crystal  symmetry  case  measured  theory  remark  result
double perovskite Lu2NiMnO6  -  double counting: following, kelvin: 600  Lu2NiMnO6 (P21/c): band gap = 1.56 eV (UV-visible absorption)  r2SCAN+DMFT at 600 K, paramagnetic  -  DMFT gap in the paramagnetic phase 3.0 eV; largest long-time local moment (z component, paramagnetic DMFT) 2.92 Bohr magnetons; largest instantaneous local magnetic moment along one axis from DMFT 3.10 Bohr magnetons
orthorhombic FeAg24Sn7  Imm2, no. 44  -  -  DFT-r2SCAN  -  shear modulus of elasticity 25 GPa; Young modulus 68 GPa
Ga4SnSb2Se  I-4  -  -  r2SCAN+rVV10  -  enthalpy of formation -0.21 eV per atom
KTmHgS3  Cmcm  (010) surface  -  HSE06, as a correction to r2SCAN+rVV10  4f levels left out  ionisation energy calculated with HSE06 4.02 eV; depth of the HSE06 conduction band edge below the vacuum level at the most stable surface 1.08 eV
NbSeS  R3m  -  -  rev-vdW-DF2  -  sliding barrier ΔE_slide 2.08 meV Å⁻²; energy barrier for interlayer sliding at the more resistant gap if two exist 2.08 meV Å⁻²
trigonal Bi4As2S3  P-3m1, no. 164  -  -  DFT-HSE06  -  calculated minimum vertical gap between the valence and conduction bands 0.99 eV; calculated band gap in the presence of spin-orbit coupling 0.07 eV
Na4SeS  P4/mmm  (101) surface  -  DD-RSH-CAM, as a correction to r2SCAN+rVV10  -  ionisation energy (DD-RSH-CAM) 5.22 eV; electron affinity (EA) from the DD-RSH-CAM hybrid functional 0.48 eV
tetragonal LaCuSb2  P4/nmm, no. 129  -  -  DFT-r2SCAN  -  net spin moment 0.00 μB per atom